Computed values

1. IrPS (P2₁3, no. 198): GGA-PBE shear elastic modulus 126.5 GPa, modulus of elasticity in tension 311 GPa
2. L12 LaSn₃: r²SCAN shear elastic modulus 24 GPa, modulus of elasticity in tension 64 GPa; vs measured: Young's modulus 64 GPa (nanoindentation)
3. Ba₃AgZnP₃ (P2₁/m, no. 11): r²SCAN+rVV10 shear elastic modulus 29 GPa, modulus of elasticity in tension 72 GPa
4. CrNiAs (P6̄2m, no. 189): GGA-PBE shear elastic modulus 61 GPa, modulus of elasticity in tension 158 GPa
5. HgNiO₂ (R3̄m, no. 166): r²SCAN+U shear elastic modulus 27 GPa, modulus of elasticity in tension 75 GPa
6. ScCuSi₂ (P4/nmm, no. 129): r²SCAN shear elastic modulus 67 GPa, modulus of elasticity in tension 164 GPa
7. YPt₂In (P6₃/mmc, no. 194): r²SCAN shear elastic modulus 40 GPa, modulus of elasticity in tension 109 GPa
8. YbOsIrB₂ (Fdd2, no. 43), treated as non-magnetic: r²SCAN shear elastic modulus 58 GPa, modulus of elasticity in tension 159 GPa
9. TaPt₂ (Cmcm, no. 63): GGA-PBE shear elastic modulus 78 GPa, modulus of elasticity in tension 213 GPa
10. Cr₂Be₃B (P6₃/mmc, no. 194), treated as non-magnetic: r²SCAN shear elastic modulus 210 GPa, modulus of elasticity in tension 484 GPa
11. V₃GaN (Cmcm, no. 63), treated as non-magnetic: r²SCAN shear elastic modulus 86 GPa, modulus of elasticity in tension 226 GPa
12. GdCoSi (P4/nmm, no. 129): r²SCAN shear elastic modulus 63 GPa, modulus of elasticity in tension 153 GPa
13. HfMoSi (P6̄2m, no. 189): r²SCAN shear elastic modulus 102 GPa, modulus of elasticity in tension 260 GPa
14. K₂SiP₂ (Ibam, no. 72): r²SCAN shear elastic modulus 14 GPa, modulus of elasticity in tension 36 GPa
15. Hf₂Pd₂In (P4/mbm, no. 127): GGA-PBE shear elastic modulus 52 GPa, modulus of elasticity in tension 139 GPa
16. Rb₃Cu₃Bi₂ (R3̄m, no. 166): r²SCAN+rVV10 shear elastic modulus 8.9 GPa, modulus of elasticity in tension 23.4 GPa